First-principles data

Formula  Symmetry  System  Theory  Result  experiment
AsSeI  No. 14  -  HSE06+D3  cell volume per atom 27.7 A^3/atom  volume = 30.09 Å³/atom (diffraction)
rock-salt EuS  No. 225  -  rev-vdW-DF2  longitudinal sound speed 4.26 km s⁻¹; transverse sound speed cT 2.59 km s⁻¹; ΘD 287 K  Debye temperature = 205 K (NaCl type, 298 K, diffraction, X-ray Debye-Waller factors)
Co₃S₄  No. 227  -  B3LYP  unit-cell parameter a 9.699 angstrom  a = 9.43 Å (linnaeite)
BaNaP₃O₉  No. 19  -  HSE06+D3  cell volume per atom 13.7 A^3/atom  volume = 14.02 Å³/atom (diffraction)
defect chalcopyrite Ga₂ZnS₄  -  r2SCAN-optimized structure  HISS  theoretical Eg^dir 4.09 eV  -
Tl₃PS₄  No. 62  -  OFR2  formation energy from the elements -0.45 eV/atom  -
LiF  Fm-3m  -  revPBE  highest Γ phonon frequency (with NAC) 599 1/cm; wavenumber of the LO mode at the zone centre 599 1/cm  zone-centre LO phonon = 659 cm⁻¹ (NaCl type)
α-Zr  P63/mmc  -  optB86b-vdW  elastic tensor component C33 170 GPa; elastic tensor component C44 23.3 GPa; elastic tensor component C66 39.7 GPa  C33 = 164.8 GPa (hcp, single crystal, 298 K), C44 = 32 GPa (hexagonal, single crystal, 293 K), C66 = 43.2 GPa (α, single crystal, 73 K)
Pb₃Zr₅  No. 193  -  LDA  formation energy from the elements -0.35 eV/atom  formation enthalpy = -404 kJ/mol (give or take 0.032, by direct synthesis calorimetry)
ThSi  No. 62  -  MS2  unit-cell parameter a 7.969 angstrom; cell length b 4.056 angstrom; cell length c 5.843 angstrom  a = 7.88, b = 4.15, c = 5.89 Å (diffraction, on the paper's own axes)
Ta₂Tl₄S₁₁  No. 2  after r2SCAN+rVV10 structural relaxation  PBE0  theoretical Eg^dir 2.87 eV  -
Co3Al2Si3O12  Ia-3d  -  r²SCAN  spin moment at the Co site 2.63 Bohr magnetons  -
cubic Laves phase Ir₂La  -  -  r2SCANh  unit-cell parameter a 7.683 angstrom  a = 7.694 Å (single crystal, single-crystal X-ray diffraction)
B11 AgTi  No. 129  -  PBE  formation energy from the elements -0.07 eV/atom  formation enthalpy = -3.199 kJ/mol (powder, direct synthesis calorimetry)
YbAs  Fm-3m  -  vdW-DF-cx  net magnetic moment μ 0.00 μB per atom  -
monoclinic Ti₂La₂O₇  -  -  r2SCAN0  formation energy from the elements -3.73 eV/atom  -
B2 TlCl  -  -  revTPSS  cell volume per atom 27.6 A^3/atom  volume = 29.68 Å³/atom (diffraction)
MgBaF₄  No. 36  -  vdW-DF2  theoretical band gap Eg 6.68 eV  optical gap = 9.5 eV (absorption onset from transmission and excitation spectra)
LiH  No. 225  -  PBEsol  unit-cell parameter a 3.981 angstrom  a = 4.08 Å (NaCl type, 298 K)
L12 Al₃Sc  -  -  revPBE+D3  isotropic shear modulus 86.0 GPa; E (polycrystalline average) 200 GPa; isotropic Poisson's ratio 0.160; elastic tensor component C11 206 GPa; elastic tensor component C12 43.9 GPa; elastic tensor component C13 43.9 GPa  shear modulus = 68.4 GPa (polycrystal, ultrasonic pulse echo), Young's modulus = 164.2 GPa (polycrystal, ultrasonic pulse echo), Poisson's ratio = 0.22 (L1_2, 298 K)
zinc-blende HgTe  -  -  MS2  TO phonon wavenumber at the Brillouin zone centre 107 1/cm  zone-centre TO phonon = 118 cm⁻¹ (300 K)
calcite-type VBO₃  No. 167  -  B3LYP  theoretical band gap Eg 2.94 eV  -
Cd12Ge17B8O58  P-4  on the r2SCAN structure  G0W0 from r2SCAN, plus r2SCAN's shift by spin-orbit coupling  theoretical band gap Eg 4.53 eV  Cd12Ge17B8O58 (phase not stated): band gap = 4.27 eV (powder)
marcasite-type OsP₂  -  -  r2SCAN+D4  unit-cell parameter a 5.090 angstrom; cell length b 5.895 angstrom; cell length c 2.931 angstrom  a = 5.084, b = 5.874, c = 2.904 Å (120 K, diffraction, on the paper's own axes)